Computed values

Task: estimate the r2SCAN result for Ba8AgAu5 (I-4, No. 82).
Answer: formation energy per atom -0.61 eV/atom

Experimentally, Zr2Co (I4/mcm) has a formation enthalpy of -79.19 kJ/mol (298 K, direct synthesis calorimetry).
Task: estimate the r2SCAN result for Zr2Co (Immm, No. 71).
Answer: formation energy per atom -0.14 eV/atom

Task: estimate the r2SCAN result for Fr2TaF7 (C2/c).
Answer: formation energy per atom -3.41 eV/atom

Task: estimate the r2SCAN result for BaPd2PtIn4 (R-3m, No. 166).
Answer: formation energy per atom -0.60 eV/atom

Task: estimate the r2SCAN result for Li3Mn2ZrSe6 (C2/m, No. 12).
Answer: formation energy per atom -1.25 eV/atom

Task: estimate the r2SCAN result for NbRhIrGa (I-4m2, No. 119).
Answer: formation energy per atom -0.66 eV/atom

Task: estimate the r2SCAN result for PdSe2 (Pbcn).
Answer: formation energy per atom -0.22 eV/atom

Task: estimate the r2SCAN result for MgMnHfSe4 (Imma, No. 74).
Answer: formation energy per atom -1.30 eV/atom

Q: What does r2SCAN give for V4FeNi5 (P4/mmm, No. 123)?
A: The formation energy per atom is -0.16 eV/atom.

Task: estimate the r²SCAN+rVV10 result for Ca8As5S (I-4, No. 82).
Answer: formation energy per atom -1.51 eV/atom

Q: What does r²SCAN+rVV10 give for SbSe2 (Cmcm)?
A: The formation energy per atom is -0.15 eV/atom.

Q: What does r2SCAN give for ErCo2Ge2 (I4/mmm, No. 139)?
A: The formation energy per atom is -0.55 eV/atom.

Task: estimate the r2SCAN result for TiRuRh2 (P4/mmm).
Answer: formation energy per atom -0.51 eV/atom

Q: What does r2SCAN give for Sc2ZnGa3 (Fmmm, No. 69)?
A: The formation energy per atom is -0.61 eV/atom.

Q: What does r2SCAN give for Ta6VAl (Pm-3, No. 200)?
A: The formation energy per atom is -0.09 eV/atom.

Q: What does r2SCAN give for Fe4Rh4Pd5 (I4/m, No. 87)?
A: The formation energy per atom is -0.10 eV/atom.